With PET-OMat-S (machine-learned potential), we obtain for trigonal CGeSi14 (P3m1, No. 156) a volume of 19 Å³ per atom.

Calculations on CsCl-type CuPd with r²SCAN yield a volume of 13 Å³ per atom. Experiment gives CuPd (Pm-3m) a volume of 13.34 Å³/atom (diffraction).

Calculations on rhombohedral O8SiSn3 (R-3, No. 148) (+1.6% biaxial strain in the (0001) plane) with vdW-DF2 yield a mean electron effective mass of 0.15 electron masses.

With optB88-vdW, we obtain for hexagonal Ba-Ag-Bi compound BaAgBi (P63/mmc, No. 194) (at 1 GPa) a volume of 33 Å³ per atom. As measured, BaAgBi (P63/mmc) at ambient pressure has a volume of 32.39 Å³/atom (diffraction).

Calculations on rhombohedral GeSiSn2 (R3m, No. 160) with GGA-PBE yield a density of states within about 0.2 eV of the Fermi level of 0.198 states/eV per atom and a mean Fermi velocity of 5.136 10⁵ m/s.

Calculations on a freestanding sheet of BiGeSbTe4 with PBE0@PBE yield a theoretical smallest direct gap of 1.523 eV.

With WC, we obtain for tetragonal Hg-Zn-Al compound HgZnAl6 (P4/mmm, No. 123) (+2.4% biaxial strain in the (110) plane, other dimensions held) a theoretical band gap of 0.0 eV.

Calculations on hexagonal La-Zn compound LaZn2 (P6/mmm, No. 191) with PBE+D3 yield a density of states within about 0.2 eV of the Fermi level of 0.844 states/eV per atom and a mean Fermi velocity of 3.983 10⁵ m/s.